Computed values

Formula & Space group & Case & Theory & Remark & Result & measured \\
\hline
NaSrAt3 & P63/mmc & at 3 GPa & HSE & - & calculated band gap 2.3 eV & - \\
Cu₂ZnI₄ & P4̄2m & - & r2SCAN+SOC & doubtful & electron effective mass 0.26 electron masses & - \\
β-divanadium nitride & - & - & HSE & - & density of states within about 0.2 eV of the Fermi level 0.339 states/eV per atom & - \\
Ga₅Sb₃Te₃ & Pmm2 & - & HSE & - & density 5.399 g/cm³; mean distance to the nearest neighbour 2.625 Å; lattice constant a 4.285 Å; lattice constant b 12.85 Å; lattice constant c 6.124 Å; mean distance from the Ga site to its 4 nearest neighbours 2.653 Å & - \\
TiHfNbC₃ & Imm2 & - & AM05 & - & volume 11 Å³ per atom & - \\
ordered Sc₀.₅Ga₀.₅N & P2/m & (100) in-plane biaxial strain of +2.4%, no out-of-plane cell relaxation & LAK & - & calculated band gap 1.9 eV & - \\
Sc₆Pd₄AlIn & I4/mmm & - & r²SCAN & - & lowest optical phonon at the zone centre (negative if imaginary) 40.62 cm⁻¹ & - \\
NaLa₂TaO₆ & R3 & - & HSE & - & calculated band gap 5.9 eV & - \\
B₃AlPSb₃ & R3m & - & HSE & - & volume 19 Å³ per atom & - \\
SiSbH & R3m & - & HSE06+D3(BJ) & doubtful & hole mass (harmonic mean over directions) 0.229 m_e & - \\
Y₂AlInO₆ & Cm & - & r²SCAN & doubtful & hole mass (harmonic mean over directions) 2.336 m_e & - \\
Cs2SeI4 & I4/mmm & -2.4% biaxial strain in the (001) plane & HSE & - & lowest optical phonon at the zone centre (negative if imaginary) 17.15 cm⁻¹ & - \\
Na₄GaICl₄ & C2/m & - & r²SCAN & - & density 2.799 g/cm³; mean distance to the nearest neighbour 2.839 Å; lattice constant a 13.85 Å; lattice constant b 4.150 Å; lattice constant c 10.20 Å; β of the conventional cell 119.4 ° & - \\
InGa₂Al₂As₅ & Imm2 & - & GGA-PBEsol & - & hole mass (harmonic mean over directions) 0.131 m_e; shear modulus (Hill average) 37.58 GPa; Young's modulus (Hill average) 95.04 GPa; Poisson's ratio (Hill average) 0.264; Vickers hardness (empirical estimate) 5.675 GPa & - \\
NaRhS2 & R-3m & - & GGA-PBEsol & - & electron effective mass 0.35 electron masses & - \\
CdInGaSe₂Te₂ & C2 & - & SOGGA11 & doubtful: it includes the strain energy of another functional's geometry & formation energy -0.4 eV per atom & - \\
MgSnPAs & Cc & - & HSE & - & volume 26 Å³ per atom & - \\
Sn₄SSe₂Te & R3m & - & PET-OMAD-S (machine-learned potential) & - & elastic constant C44 44.55 GPa; Poisson's ratio (Hill average) 0.301; longitudinal speed of sound in a polycrystal 3.692 km/s; transverse speed of sound in a polycrystal 1.968 km/s; elastic Debye temperature 219.1 K & - \\
LuTiN₂ & R3̄m & fixed YTiN₂ cell & AM05 & - & density of states within about 0.2 eV of the Fermi level 0.353 states/eV per atom; mean Fermi velocity 5.460 10⁵ m/s & - \\
Sb₂OSeS & P1 & - & GGA-PBEsol & - & hole mass (harmonic mean over directions) 0.297 m_e; shear modulus (Hill average) 13.26 GPa; Young's modulus (Hill average) 33.93 GPa; Poisson's ratio (Hill average) 0.280; longitudinal speed of sound in a polycrystal 2.809 km/s; transverse speed of sound in a polycrystal 1.553 km/s & - \\
Sr₃CaPt₆Zn₂ & R3m & - & r²SCAN & - & formation energy -0.9 eV per atom & - \\
MgGaPd₂ & Fm3̄m & - & HSE & - & lowest optical phonon at the zone centre (negative if imaginary) 111.1 cm⁻¹ & - \\
Rb₂K₂HgP₂ & R3̄m & - & r²SCAN & - & volume 38 Å³ per atom & - \\
InAl2P2Sb & P3m1 & +1.2% biaxial strain in the (0001) plane & r²SCAN & - & energy relative to the unstrained cell 2.878 meV/atom; mean in-plane stress, positive in tension 1.577 GPa & - \\
pyrite-type GeN2 & Pa-3 & +1% biaxial strain in the (001) plane & r²SCAN & - & volume 9 Å³ per atom & - \\
CaIn2S4 & Cccm & - & GGA-PBEsol & - & bulk modulus 41 GPa & - \\
SrSc₂In₃ & P4/mmm & fixed CaSc₂In₃ cell & r²SCAN & - & resistivity times mean free path, ρλ (along c) 43.58 10⁻¹⁶ Ω m² & - \\
KBaBiI₆ & P312 & - & GGA-PBEsol & - & bulk modulus 9 GPa & - \\
K₂NaAuO & P4/mmm & - & GGA-PBEsol & doubtful & mean electronic relative permittivity 5.070; long-wavelength refractive index (mean over directions) 2.252 & - \\
β-tungsten monoboride & - & -0.5% [001] uniaxial strain & r2SCAN+SOC & - & volume 10 Å³ per atom & unstrained WB (I41/amd): volume = 10.27 Å³/atom (diffraction) \\
MgZn₅Se₄Te₂ & P3m1 & - & PBEsol+D3 & - & volume 25 Å³ per atom & - \\
LaIBr₂ & Cmc2₁ & +2% [100] uniaxial strain & r2SCAN+D3(BJ) & without LO-TO splitting & highest zone-center phonon 161 cm⁻¹ & - \\